Relaxed structures from a DFT study of Mo on Pb's site in Pb2ZrTiO6 (R3m)

They can include metastable forms and reference structures, such as a clean host or a free molecule. Learned potentials proposed many of the starting structures, and made any amorphous part.

A periodic cell (1 Mo, 36 O, 11 Pb, 6 Ti and 6 Zr atoms, charge +2, net moment 2 μB), relaxed in DD-RSH-CAM with forces of up to 0.11 eV/Å left:
60
Lattice="5.7339 -6.621 -4.7477 -2.867 8.2762 -4.7477 5.7339 6.621 4.7477" pbc="T T T"
O 4.13 2.398 -7.635
Ti 2.913 1.67 -6.239
O 5.76 -1.706 -5.335
O 4.169 0.751 -5.272
O 2.69 3.288 -5.323
O 7.126 5.709 -5.314
O 1.451 5.904 -5.338
O 4.348 5.754 -5.19
Pb 5.994 3.515 -5.033
Pb 3.084 -1.526 -4.939
Pb 0.158 3.257 -4.913
Pb 2.763 8.2 -4.743
Zr 5.762 0.027 -3.856
Zr 2.859 4.915 -3.894
Zr 8.689 5.005 -3.915
O 4.292 -1.1 -3.013
O 1.137 4.202 -3.006
O 6.925 4.03 -2.935
O 1.39 8.964 -2.875
O 7.141 8.964 -2.904
O 7.221 -0.91 -2.798
O 2.724 6.636 -2.809
O 8.424 6.657 -2.833
O 4.176 9.001 -2.827
O 5.251 1.56 -2.604
O 3.923 3.743 -2.624
Pb 5.558 -3.178 -2.486
Pb 8.953 1.761 -2.492
Pb 0.219 6.625 -2.457
Pb 5.929 6.783 -2.521
Mo 3.418 1.935 -1.912
Ti 2.84 -1.675 -1.618
Ti 0.089 3.35 -1.589
Ti 8.504 -1.619 -1.489
Ti 5.917 3.402 -1.472
Ti 2.908 8.278 -1.48
O 3.113 0.235 -0.908
O 1.746 2.538 -0.885
O 7.227 2.557 -0.57
O 5.721 4.965 -0.586
O 7.095 7.489 -0.584
O 2.72 9.908 -0.556
O 8.669 -0.062 -0.524
O 10.197 2.403 -0.531
O 4.176 7.422 -0.493
O 1.37 7.457 -0.507
O 4.339 12.5 -0.515
O 4.399 2.534 -0.369
Pb 2.997 5.115 -0.064
Pb 11.27 0.058 -0.04
Zr 8.514 1.676 0.883
Zr 5.843 6.629 0.869
Zr 2.795 1.672 0.958
O 5.652 8.374 1.837
O 4.287 5.673 1.877
O 7.281 5.672 1.852
O 2.88 3.33 1.977
O 8.658 3.331 1.999
O 4.224 10.625 1.99
Pb 5.596 3.504 2.265

A periodic cell (1 Mo, 36 O, 11 Pb, 6 Ti and 6 Zr atoms, charge +1, net moment 3 μB), relaxed in DD-RSH-CAM with forces of up to 0.11 eV/Å left:
60
Lattice="5.7339 -6.621 -4.7477 -2.867 8.2762 -4.7477 5.7339 6.621 4.7477" pbc="T T T"
O 4.228 2.414 -7.667
Pb 2.753 4.857 -7.15
Ti 2.873 1.623 -6.254
O 4.318 0.905 -5.377
O 2.831 3.329 -5.405
O 7.232 5.853 -5.366
O 5.609 -1.66 -5.295
O 1.483 5.892 -5.337
O 4.423 5.686 -5.218
Pb 3.013 -1.555 -4.793
Pb 5.588 3.262 -4.807
Pb 2.893 8.058 -4.687
Zr 5.914 -0.095 -3.925
Zr 8.499 4.993 -3.861
Zr 2.792 4.806 -3.828
O 4.131 -0.553 -2.996
O 3.053 -3.15 -2.862
O 4.124 3.554 -2.917
O 6.91 4.126 -2.913
O 1.187 4.15 -2.865
O 2.97 6.58 -2.874
O 8.562 6.728 -2.866
O 1.489 8.915 -2.917
O 4.236 9.025 -2.858
O 7.228 9.076 -2.907
O 7.254 -1.002 -2.812
O 5.714 1.623 -2.753
Pb 8.866 1.649 -2.441
Pb -0.004 6.676 -2.443
Pb 5.671 6.827 -2.413
Mo 3.809 1.435 -2.158
Ti 2.818 -1.687 -1.524
Ti 8.546 -1.678 -1.456
Ti 0.093 3.271 -1.458
Ti 5.879 3.396 -1.466
Ti 2.865 8.333 -1.483
O 3.004 0.144 -0.768
O 10.043 2.435 -0.574
O 5.616 5.004 -0.615
O 1.442 7.44 -0.57
O 7.192 7.443 -0.567
O 4.292 7.536 -0.565
O 2.817 9.943 -0.607
O 8.605 -0.028 -0.544
O 1.392 2.551 -0.485
O 4.323 2.555 -0.534
O 7.194 2.629 -0.518
O 4.389 12.462 -0.518
Pb 11.374 0.034 -0.007
Pb 3.079 4.908 -0.017
Pb 5.573 9.954 0.037
Zr 2.86 1.645 0.857
Zr 8.563 1.704 0.863
Zr 5.839 6.651 0.903
O 4.25 5.771 1.821
O 4.211 10.643 1.834
O 3.037 3.359 1.899
O 7.215 5.638 1.884
O 5.634 8.383 1.904
Pb 5.571 3.409 2.294

A periodic cell (1 Mo, 36 O, 11 Pb, 6 Ti and 6 Zr atoms, charge -1, net moment 3 μB), relaxed in DD-RSH-CAM with forces of up to 0.19 eV/Å left:
60
Lattice="5.7339 -6.621 -4.7477 -2.867 8.2762 -4.7477 5.7339 6.621 4.7477" pbc="T T T"
O 4.242 2.503 -7.614
Ti 2.823 1.635 -6.221
O 5.602 -1.637 -5.359
O 4.335 0.872 -5.404
O 2.966 3.314 -5.314
O 1.448 5.781 -5.283
O 4.307 5.841 -5.34
O 7.118 5.808 -5.316
Pb 2.96 -1.756 -4.822
Pb 5.579 3.328 -4.758
Pb 3.129 8.06 -4.743
Zr 5.826 -0.042 -4.009
Zr 2.763 4.872 -3.863
Zr 8.525 5.028 -3.889
O 4.171 -0.81 -2.984
O 7.208 -0.883 -2.908
O 5.587 1.755 -2.913
O 4.416 4.211 -2.914
O 2.967 6.664 -2.907
O 8.668 6.746 -2.869
O 1.508 9.003 -2.85
O 4.237 9.028 -2.874
O 1.262 4.093 -2.828
O 7.051 4.073 -2.847
O 7.289 9.083 -2.832
Pb 8.773 1.742 -2.451
Pb -0.09 6.726 -2.491
Pb 5.933 -3.361 -2.427
Pb 5.51 6.526 -2.434
Mo 3.922 0.972 -1.895
Ti 2.913 -1.689 -1.559
Ti 8.664 -1.653 -1.531
Ti 0.081 3.291 -1.488
Ti 5.799 3.352 -1.51
Ti 2.849 8.326 -1.511
O 8.538 0 -0.584
O 7.095 2.521 -0.568
O 9.939 2.532 -0.587
O 4.24 2.574 -0.584
O 5.671 4.982 -0.577
O 1.446 7.405 -0.621
O 4.28 7.423 -0.588
O 2.682 0.063 -0.472
O 7.213 7.454 -0.513
O 2.878 9.858 -0.544
O 4.229 12.29 -0.548
O 1.26 2.549 -0.401
Pb 0.218 0.086 -0.021
Pb 2.997 4.992 -0.019
Pb 5.544 10.05 -0.009
Zr 8.681 1.598 0.88
Zr 2.951 1.675 0.887
Zr 5.813 6.689 0.885
O 8.518 3.361 1.813
O 4.202 5.759 1.843
O 4.268 10.683 1.827
O 2.808 3.434 1.892
O 7.136 5.636 1.906
O 5.585 8.373 1.935
Pb 5.965 3.432 2.275

A periodic cell (1 Mo, 36 O, 11 Pb, 6 Ti and 6 Zr atoms, charge -2, net moment 2 μB), relaxed in DD-RSH-CAM with forces of up to 0.11 eV/Å left:
60
Lattice="5.7339 -6.621 -4.7477 -2.867 8.2762 -4.7477 5.7339 6.621 4.7477" pbc="T T T"
O 4.242 2.561 -7.608
Pb 3.124 4.831 -7.21
Ti 2.811 1.632 -6.21
O 5.589 -1.616 -5.356
O 4.318 0.885 -5.412
O 4.4 5.74 -5.359
O 2.919 3.321 -5.314
O 7.174 5.801 -5.336
O 1.497 5.898 -5.258
Pb 3.013 -1.798 -4.846
Pb 5.565 3.351 -4.785
Zr 5.829 -0.017 -3.967
Zr 2.754 4.922 -3.855
Zr 8.531 5.007 -3.877
O 4.122 -0.781 -3.03
O 5.559 1.797 -2.929
O 4.422 4.238 -2.942
O 8.685 6.761 -2.892
O 1.541 8.986 -2.905
O 7.292 9.094 -2.85
O 7.178 -0.853 -2.824
O 1.253 4.102 -2.84
O 7.049 4.085 -2.823
O 2.953 6.598 -2.721
O 4.291 9.119 -2.679
Pb 8.84 1.662 -2.456
Pb 5.413 6.513 -2.475
Pb -0.053 6.719 -2.43
Mo 3.922 0.971 -1.896
Ti 2.92 -1.655 -1.578
Ti 8.687 -1.668 -1.528
Ti 0.066 3.294 -1.493
Ti 5.795 3.343 -1.529
Ti 2.873 8.321 -1.504
O 8.694 0 -0.615
O 4.176 2.629 -0.63
O 9.924 2.569 -0.58
O 5.625 4.981 -0.589
O 1.408 7.446 -0.588
O 2.607 0.084 -0.509
O 7.036 2.468 -0.541
O 4.278 7.457 -0.531
O 7.211 7.461 -0.504
O 2.827 9.862 -0.503
O 4.278 12.236 -0.545
O 1.24 2.582 -0.395
Pb 5.895 -0.171 -0.186
Pb 3.03 4.937 -0.059
Pb 0.172 0.066 -0.012
Pb 5.54 10.023 -0.03
Zr 2.967 1.656 0.846
Zr 8.633 1.569 0.894
Zr 5.829 6.656 0.878
O 2.841 3.435 1.844
O 8.569 3.37 1.803
O 4.197 5.756 1.81
O 4.28 10.672 1.831
O 7.112 5.595 1.925
O 5.577 8.343 1.959
Pb 5.977 3.375 2.294

A periodic cell (1 Mo, 36 O, 11 Pb, 6 Ti and 6 Zr atoms, charge -3, net moment 1 μB), relaxed in DD-RSH-CAM with forces of up to 0.13 eV/Å left:
60
Lattice="5.7339 -6.621 -4.7477 -2.867 8.2762 -4.7477 5.7339 6.621 4.7477" pbc="T T T"
O 4.214 2.527 -7.595
Pb 3.106 4.806 -7.174
Ti 2.833 1.625 -6.228
O 4.298 0.851 -5.439
O 7.191 5.806 -5.37
O 5.554 -1.64 -5.339
O 2.919 3.317 -5.319
O 4.388 5.745 -5.307
O 1.454 5.825 -5.26
Pb 3.087 -1.79 -4.893
Pb 5.653 3.324 -4.774
Zr 5.853 -0.058 -3.964
Zr 2.799 4.948 -3.854
Zr 8.544 5.012 -3.89
O 4.111 -0.757 -3.032
O 5.567 1.754 -3.026
O 4.419 4.196 -2.914
O 7.055 4.151 -2.883
O 8.619 6.766 -2.904
O 1.513 8.965 -2.909
O 7.294 9.124 -2.871
O 7.165 -0.825 -2.75
O 1.273 4.094 -2.838
O 2.95 6.581 -2.703
O 4.28 9.134 -2.646
Pb 8.846 1.67 -2.467
Pb 5.521 6.417 -2.446
Pb 0.053 6.772 -2.434
Mo 3.934 1.011 -1.895
Ti 2.914 -1.659 -1.599
Ti 5.751 3.25 -1.562
Ti 8.668 -1.665 -1.531
Ti 0.082 3.274 -1.515
Ti 2.932 8.342 -1.489
O 8.726 -0.01 -0.599
O 9.905 2.582 -0.595
O 4.067 2.651 -0.56
O 1.375 7.434 -0.607
O 4.292 12.211 -0.576
O 2.626 0.096 -0.523
O 7.052 2.339 -0.511
O 5.545 5.065 -0.546
O 4.247 7.502 -0.47
O 7.193 7.472 -0.511
O 2.767 9.864 -0.508
O 1.2 2.545 -0.381
Pb 5.932 -0.07 -0.193
Pb 3.138 4.907 -0.11
Pb 0.133 0.089 -0.012
Pb 5.602 10.117 -0.043
Zr 8.601 1.592 0.879
Zr 2.944 1.655 0.859
Zr 5.834 6.671 0.865
O 8.594 3.394 1.772
O 4.193 5.737 1.825
O 4.288 10.665 1.808
O 2.796 3.43 1.879
O 7.092 5.6 1.945
O 5.581 8.338 2.003
Pb 5.938 3.455 2.283

A periodic cell (1 Mo, 36 O, 11 Pb, 6 Ti and 6 Zr atoms, charge -4), relaxed in DD-RSH-CAM with forces of up to 0.13 eV/Å left:
60
Lattice="5.7339 -6.621 -4.7477 -2.867 8.2762 -4.7477 5.7339 6.621 4.7477" pbc="T T T"
O 4.199 2.555 -7.636
Ti 2.842 1.624 -6.219
O 4.31 0.89 -5.401
O 5.608 -1.632 -5.33
O 2.908 3.318 -5.34
O 1.321 5.716 -5.266
O 4.359 5.799 -5.339
O 7.173 5.779 -5.345
Pb 5.71 3.307 -4.87
Pb -0.075 3.616 -4.919
Zr 2.814 4.98 -3.882
Zr 8.551 4.992 -3.876
Zr 5.771 -0.034 -3.833
O 4.019 -0.831 -3.032
O 5.563 1.88 -3.033
O 7.259 -0.867 -2.854
O 4.409 4.249 -2.934
O 8.611 6.763 -2.892
O 7.252 9.111 -2.888
O 1.302 4.094 -2.833
O 7.028 4.182 -2.837
O 1.471 9.024 -2.765
O 2.863 6.623 -2.734
Pb 6.073 -3.544 -2.557
Pb 8.94 1.685 -2.506
Pb 5.577 6.311 -2.459
O 4.3 9.226 -2.453
Pb 0.09 6.715 -2.333
Mo 4.077 0.914 -1.79
Ti 8.672 -1.677 -1.554
Ti 3.005 -1.546 -1.572
Ti 5.684 3.155 -1.56
Ti 0.091 3.317 -1.515
Ti 2.903 8.343 -1.449
O 8.825 -0.006 -0.669
O 2.552 0.016 -0.57
O 9.901 2.595 -0.576
O 4.071 2.737 -0.634
O 5.599 5.018 -0.582
O 4.303 12.231 -0.585
O 7.078 2.538 -0.506
O 1.363 7.438 -0.537
O 7.199 7.474 -0.515
O 1.212 2.547 -0.394
O 4.197 7.426 -0.437
O 2.713 9.839 -0.387
Pb 5.964 0.028 -0.252
Pb 8.695 4.688 -0.154
Pb 3.04 4.994 -0.081
Pb 0.076 0.085 -0.011
Zr 3.022 1.596 0.772
Zr 5.83 6.666 0.843
Zr 8.523 1.519 0.89
O 8.554 3.364 1.784
O 4.241 5.673 1.804
O 4.307 10.678 1.835
O 2.785 3.383 1.863
O 7.092 5.584 1.925
O 5.569 8.295 2.024
Pb 5.974 3.504 2.255

A periodic cell (1 Mo, 36 O, 11 Pb, 6 Ti and 6 Zr atoms, charge -4), relaxed in DD-RSH-CAM with forces of up to 0.10 eV/Å left:
60
Lattice="5.7339 -6.621 -4.7477 -2.867 8.2762 -4.7477 5.7339 6.621 4.7477" pbc="T T T"
O 4.2 2.567 -7.624
Ti 2.844 1.629 -6.219
O 4.312 0.885 -5.422
O 7.178 5.785 -5.359
O 5.583 -1.634 -5.336
O 2.925 3.328 -5.332
O 1.361 5.735 -5.251
O 4.35 5.825 -5.333
Pb -0.088 3.563 -4.868
Pb 5.709 3.283 -4.841
Zr 2.804 4.976 -3.883
Zr 8.557 5.012 -3.886
Zr 5.789 -0.042 -3.826
O 4.025 -0.817 -3.063
O 5.553 1.858 -3.057
O 7.048 4.221 -2.859
O 4.422 4.278 -2.921
O 8.621 6.778 -2.898
O 7.272 9.122 -2.882
O 7.264 -0.874 -2.845
O 1.3 4.091 -2.829
O 2.881 6.636 -2.751
O 1.491 9.021 -2.789
Pb 6.041 -3.522 -2.526
Pb 8.9 1.693 -2.496
Pb 5.553 6.362 -2.475
O 4.291 9.209 -2.498
Pb 0.092 6.709 -2.335
Mo 4.063 0.922 -1.839
Ti 2.904 -1.675 -1.609
Ti 8.678 -1.67 -1.554
Ti 5.733 3.277 -1.573
Ti 0.084 3.307 -1.509
Ti 2.905 8.344 -1.446
O 8.805 -0.008 -0.657
O 9.898 2.594 -0.583
O 4.08 2.652 -0.585
O 5.589 5.087 -0.564
O 1.365 7.432 -0.55
O 4.267 12.178 -0.598
O 2.624 0.051 -0.548
O 7.053 2.398 -0.497
O 7.208 7.493 -0.501
O 1.201 2.551 -0.379
O 4.205 7.456 -0.432
O 2.71 9.834 -0.397
Pb 6.002 -0.008 -0.226
Pb 8.759 4.737 -0.144
Pb 3.06 4.955 -0.084
Pb 0.127 0.103 -0.015
Zr 3.003 1.605 0.816
Zr 5.825 6.677 0.844
Zr 8.548 1.532 0.88
O 8.544 3.353 1.755
O 4.226 5.681 1.807
O 4.308 10.679 1.831
O 2.78 3.386 1.871
O 7.053 5.566 1.933
O 5.558 8.313 2.026
Pb 5.92 3.468 2.23

A periodic cell (1 Mo, 36 O, 11 Pb, 6 Ti and 6 Zr atoms, charge +2), relaxed in DD-RSH-CAM with forces of up to 0.16 eV/Å left:
60
Lattice="5.7339 -6.621 -4.7477 -2.867 8.2762 -4.7477 5.7339 6.621 4.7477" pbc="T T T"
O 4.224 2.323 -7.601
Ti 2.954 1.663 -6.241
O 5.631 -1.732 -5.313
O 4.233 0.738 -5.293
O 2.714 3.267 -5.334
O 7.176 5.892 -5.255
O 4.294 5.816 -5.233
O 1.381 5.873 -5.211
Pb 3.26 -1.68 -5.131
Pb 0.25 3.061 -4.985
Pb 5.922 3.183 -4.708
Pb 8.536 8.153 -4.669
Pb 2.888 8.273 -4.717
Zr 8.702 4.902 -3.89
Zr 2.891 4.984 -3.944
Zr 5.693 0.04 -3.774
O 1.394 8.917 -2.965
O 4.266 -1.183 -2.875
O 7.188 8.886 -2.909
O 7.181 -0.982 -2.849
O 2.705 1.226 -2.841
O 5.794 1.748 -2.809
O 1.373 3.985 -2.802
O 6.975 4.139 -2.812
O 2.758 6.63 -2.79
O 8.498 6.61 -2.793
O 4.15 8.958 -2.831
O 4.146 3.932 -2.69
Pb 8.934 1.619 -2.565
Pb 5.844 -3.073 -2.543
Pb 5.971 6.533 -2.439
Pb 0.169 6.689 -2.416
Mo 2.726 2.633 -2
Ti 2.891 -2.05 -1.702
Ti 0.041 3.258 -1.542
Ti 2.915 8.268 -1.517
Ti 8.618 -1.656 -1.44
Ti 5.83 3.302 -1.446
O 8.561 -0.021 -0.567
O 7.06 7.485 -0.567
O 4.158 2.476 -0.545
O 9.971 2.473 -0.494
O 5.658 4.957 -0.503
O 1.343 7.427 -0.533
O 2.685 9.885 -0.535
O 4.318 12.38 -0.478
O 1.399 2.462 -0.425
O 7.018 2.486 -0.383
O 4.134 7.438 -0.446
Pb 3.047 5.35 -0.033
Zr 8.6 1.544 0.793
Zr 2.842 1.824 1.014
Zr 5.991 6.545 0.969
O 4.242 5.754 1.889
O 5.576 8.298 1.939
O 7.207 5.44 2.021
O 4.259 10.617 2.031
O 2.901 3.372 2.09
O 8.629 3.074 2.152
Pb 5.7 3.43 2.322

A periodic cell (1 Mo, 36 O, 11 Pb, 6 Ti and 6 Zr atoms), relaxed in DD-RSH-CAM with forces of up to 0.10 eV/Å left:
60
Lattice="5.7339 -6.621 -4.7477 -2.867 8.2762 -4.7477 5.7339 6.621 4.7477" pbc="T T T"
O 4.225 2.393 -7.627
Pb 2.676 4.778 -7.197
Ti 2.865 1.616 -6.24
O 4.296 0.887 -5.376
O 2.804 3.331 -5.38
O 7.271 5.893 -5.367
O 5.561 -1.663 -5.277
O 1.512 5.935 -5.315
O 4.47 5.693 -5.151
Pb 5.683 3.262 -4.874
Pb 3.003 -1.684 -4.822
Pb 2.837 8.059 -4.781
Zr 5.945 -0.124 -3.947
Zr 8.49 4.975 -3.869
Zr 2.798 4.815 -3.822
O 5.846 1.722 -2.987
O 1.475 8.909 -2.951
O 3.1 -3.111 -2.886
O 4.224 -0.417 -2.875
O 4.121 3.567 -2.851
O 1.19 4.157 -2.85
O 6.906 4.206 -2.93
O 8.52 6.741 -2.874
O 7.264 9.162 -2.913
O 2.99 6.546 -2.792
O 4.217 9.07 -2.807
O 7.252 -0.953 -2.741
Pb -0.022 6.709 -2.461
Pb 8.858 1.603 -2.438
Pb 5.702 6.614 -2.397
Mo 4.028 1.493 -2.096
Ti 5.752 3.177 -1.571
Ti 8.532 -1.715 -1.467
Ti 2.822 -1.628 -1.525
Ti 0.072 3.265 -1.461
Ti 2.896 8.297 -1.516
O 3.035 0.216 -0.757
O 9.999 2.494 -0.59
O 5.543 5.045 -0.626
O 1.427 7.425 -0.621
O 7.16 7.453 -0.583
O 2.752 9.954 -0.62
O 8.671 -0.012 -0.524
O 7.159 2.525 -0.52
O 4.257 7.555 -0.517
O 4.432 12.521 -0.513
O 1.321 2.566 -0.428
O 4.226 2.621 -0.426
Pb 3.2 4.956 -0.117
Pb 11.303 -0.007 -0.014
Pb 5.586 9.912 0.053
Zr 8.51 1.658 0.849
Zr 2.809 1.656 0.86
Zr 5.862 6.621 0.896
O 4.263 5.769 1.82
O 4.216 10.652 1.824
O 7.26 5.639 1.872
O 5.63 8.378 1.902
O 3.028 3.348 1.987
Pb 5.532 3.352 2.282

A periodic cell (1 Mo, 36 O, 11 Pb, 6 Ti and 6 Zr atoms, net moment 2 μB), relaxed in DD-RSH-CAM with forces of up to 0.12 eV/Å left:
60
Lattice="5.7339 -6.621 -4.7477 -2.867 8.2762 -4.7477 5.7339 6.621 4.7477" pbc="T T T"
O 4.224 2.391 -7.63
Pb 2.675 4.781 -7.207
Ti 2.877 1.621 -6.249
O 4.308 0.886 -5.389
O 2.821 3.336 -5.388
O 7.274 5.908 -5.38
O 5.575 -1.669 -5.297
O 1.507 5.916 -5.313
O 4.461 5.711 -5.146
Pb 3.028 -1.643 -4.8
Pb 5.672 3.23 -4.831
Pb 2.86 7.996 -4.683
Zr 5.94 -0.136 -3.944
Zr 8.513 4.999 -3.89
Zr 2.805 4.785 -3.833
O 6.904 4.251 -2.98
O 3.091 -3.129 -2.877
O 4.18 -0.505 -2.949
O 5.804 1.664 -2.926
O 4.103 3.531 -2.865
O 1.202 4.145 -2.857
O 8.522 6.751 -2.879
O 1.466 8.897 -2.939
O 7.266 9.161 -2.912
O 7.252 -0.973 -2.755
O 2.977 6.569 -2.843
O 4.205 9.056 -2.834
Pb -0.014 6.709 -2.456
Pb 8.844 1.612 -2.424
Pb 5.745 6.677 -2.404
Mo 3.955 1.453 -2.105
Ti 2.813 -1.653 -1.527
Ti 8.53 -1.709 -1.464
Ti 0.077 3.26 -1.463
Ti 5.841 3.311 -1.541
Ti 2.889 8.315 -1.492
O 2.991 0.171 -0.76
O 10.021 2.479 -0.584
O 5.537 5.108 -0.622
O 1.431 7.426 -0.608
O 7.167 7.472 -0.578
O 2.753 9.962 -0.627
O 8.66 -0.004 -0.531
O 7.225 2.575 -0.516
O 4.258 7.579 -0.522
O 4.422 12.489 -0.51
O 1.326 2.558 -0.42
O 4.222 2.6 -0.432
Pb 3.185 4.919 -0.096
Pb 11.317 0.016 -0.025
Pb 5.583 9.919 0.052
Zr 2.82 1.659 0.86
Zr 8.513 1.673 0.851
Zr 5.854 6.625 0.899
O 4.251 5.774 1.817
O 4.217 10.651 1.822
O 7.232 5.629 1.885
O 5.639 8.384 1.906
O 3.027 3.345 1.988
Pb 5.518 3.364 2.274

A periodic cell (1 Mo, 36 O, 11 Pb, 6 Ti and 6 Zr atoms, charge +1, net moment 1 μB), relaxed in DD-RSH-CAM with forces of up to 0.17 eV/Å left:
60
Lattice="5.7339 -6.621 -4.7477 -2.867 8.2762 -4.7477 5.7339 6.621 4.7477" pbc="T T T"
O 4.224 2.395 -7.639
Pb 2.695 4.792 -7.203
Ti 2.875 1.625 -6.236
O 2.803 3.344 -5.396
O 7.268 5.891 -5.394
O 5.561 -1.679 -5.256
O 4.302 0.915 -5.346
O 1.506 5.919 -5.31
O 4.483 5.659 -5.173
Pb 5.691 3.302 -4.887
Pb 2.985 -1.683 -4.834
Pb 2.871 8.021 -4.675
Zr 5.942 -0.132 -3.948
Zr 8.505 5.013 -3.882
Zr 2.759 4.804 -3.849
O 6.859 4.26 -3.008
O 3.116 -3.107 -2.877
O 4.17 -0.387 -2.892
O 3.979 3.407 -2.865
O 1.162 4.186 -2.86
O 8.531 6.745 -2.856
O 1.448 8.856 -2.921
O 7.263 9.142 -2.903
O 7.266 -0.993 -2.78
O 5.744 1.626 -2.818
O 2.997 6.554 -2.847
O 4.196 9.071 -2.832
Pb 8.866 1.638 -2.424
Pb -0.032 6.705 -2.45
Pb 5.721 6.696 -2.393
Mo 3.876 1.477 -2.189
Ti 8.541 -1.683 -1.456
Ti 2.811 -1.648 -1.528
Ti 0.095 3.257 -1.461
Ti 5.884 3.309 -1.534
Ti 2.88 8.323 -1.486
O 2.99 0.206 -0.809
O 10.067 2.437 -0.571
O 5.54 5.093 -0.607
O 1.443 7.419 -0.567
O 7.173 7.473 -0.559
O 2.737 9.959 -0.625
O 8.635 -0.023 -0.514
O 4.338 2.355 -0.514
O 1.405 2.564 -0.489
O 7.298 2.633 -0.512
O 4.255 7.576 -0.517
O 4.424 12.504 -0.506
Pb 3.165 4.98 -0.055
Pb 11.313 0.038 -0.02
Pb 5.565 9.912 0.051
Zr 2.826 1.633 0.861
Zr 8.534 1.675 0.874
Zr 5.859 6.63 0.894
O 4.248 5.798 1.836
O 4.179 10.638 1.841
O 3.081 3.343 1.914
O 7.243 5.627 1.874
O 5.658 8.392 1.903
Pb 5.546 3.397 2.276

A periodic cell (1 Mo, 36 O, 11 Pb, 6 Ti and 6 Zr atoms, charge +2), relaxed in DD-RSH-CAM with forces of up to 0.18 eV/Å left:
60
Lattice="5.7339 -6.621 -4.7477 -2.867 8.2762 -4.7477 5.7339 6.621 4.7477" pbc="T T T"
O 4.371 2.31 -7.386
O 3.005 -0.026 -7.306
Ti 2.756 1.73 -6.674
O 5.784 -1.695 -5.255
O 2.748 3.14 -5.262
Pb 5.74 3.661 -5.342
O 4.331 5.668 -5.287
O 7.104 5.717 -5.196
O 1.29 5.633 -5.034
Zr 2.859 4.89 -3.957
Zr 8.585 5.087 -3.874
Zr 5.747 0.073 -3.723
O 3.757 1.103 -3.665
Mo 2.25 1.936 -3.716
O 7.323 8.985 -3.053
Pb 0.083 6.895 -3.007
O 7.228 -1.026 -2.861
O 0.407 1.53 -2.772
O 1.596 3.695 -2.792
O 4.533 4.094 -2.796
O 1.497 8.884 -2.81
O 4.271 8.936 -2.808
Pb 5.777 -3.08 -2.669
O 7.342 4.014 -2.665
O 2.907 6.479 -2.7
O 4.48 -1.122 -2.561
Pb 8.488 1.943 -2.619
Pb 5.328 6.709 -2.646
O 6.086 1.604 -2.529
Ti 2.896 -1.587 -1.646
Ti 5.65 3.32 -1.618
Ti -0.039 3.45 -1.553
Ti 8.619 -1.557 -1.536
Ti 2.774 8.367 -1.519
Pb 0.126 0.411 -0.63
O 10.121 2.397 -0.645
O 8.489 -0.088 -0.534
O 5.906 4.917 -0.503
O 4.229 7.323 -0.518
O 7.171 7.56 -0.505
O 2.825 9.846 -0.503
Pb 5.535 10.336 -0.471
O 4.301 12.305 -0.524
O 2.857 -0.174 -0.365
O 4.492 2.415 -0.413
O 7.298 2.584 -0.425
Pb 8.268 4.868 -0.421
Pb 2.623 5.281 -0.402
O 1.425 7.368 -0.412
O 1.322 2.436 -0.316
Pb 5.707 0.265 -0.232
Zr 2.89 1.771 0.691
Zr 5.667 6.602 0.726
Zr 8.581 1.686 0.806
O 7.298 5.579 1.922
O 4.49 10.657 1.861
O 4.333 5.659 2.008
O 2.969 3.192 2.095
O 8.708 3.226 2.087
Pb 5.664 3.586 2.196

A periodic cell (36 O, 12 Pb, 6 Ti and 6 Zr atoms), relaxed in HSE06 with forces of up to 0.14 eV/Å left:
60
Lattice="5.7339 -6.621 -4.7477 -2.867 8.2762 -4.7477 5.7339 6.621 4.7477" pbc="T T T"
O 4.186 2.413 -7.599
Ti 2.944 1.679 -6.238
O 5.703 -1.679 -5.308
O 4.237 0.833 -5.267
O 2.776 3.291 -5.304
O 1.422 5.796 -5.324
O 4.312 5.772 -5.305
O 7.141 5.759 -5.319
Pb 2.985 -1.612 -4.761
Pb 0.096 3.31 -4.773
Pb 5.843 3.374 -4.788
Zr 5.811 0.025 -3.876
Zr 2.912 4.975 -3.885
Zr 8.648 5 -3.88
O 4.275 -0.889 -2.885
O 7.28 -0.907 -2.865
O 5.692 1.746 -2.872
O 4.333 4.034 -2.859
O 1.316 4.11 -2.881
O 7.065 4.099 -2.89
O 2.752 6.703 -2.875
O 8.484 6.712 -2.858
O 1.459 9.03 -2.897
O 7.188 9.034 -2.902
O 4.192 9.032 -2.846
Pb 3.079 1.731 -2.478
Pb 8.786 1.796 -2.467
Pb 0.209 6.693 -2.468
Pb 5.928 6.713 -2.467
Pb 5.578 -3.221 -2.442
Ti 2.821 -1.63 -1.486
Ti 8.554 -1.614 -1.486
Ti 0.062 3.347 -1.493
Ti 5.782 3.34 -1.493
Ti 2.936 8.306 -1.483
O 2.915 -0.02 -0.569
O 10.06 2.44 -0.57
O 1.419 2.483 -0.564
O 4.326 2.462 -0.567
O 7.165 2.494 -0.572
O 5.697 4.944 -0.559
O 1.401 7.448 -0.588
O 7.124 7.457 -0.584
O 4.312 12.418 -0.551
O 8.639 -0.037 -0.548
O 4.239 7.445 -0.522
O 2.78 9.907 -0.548
Pb 5.637 0.038 -0.012
Pb 11.36 0.088 -0.027
Pb 2.987 4.997 -0.015
Zr 2.813 1.669 0.865
Zr 8.54 1.681 0.868
Zr 5.799 6.633 0.873
O 2.958 3.391 1.858
O 8.693 3.404 1.865
O 4.282 5.701 1.886
O 7.28 5.717 1.88
O 5.698 8.364 1.866
O 4.318 10.648 1.897
Pb 5.565 3.415 2.296
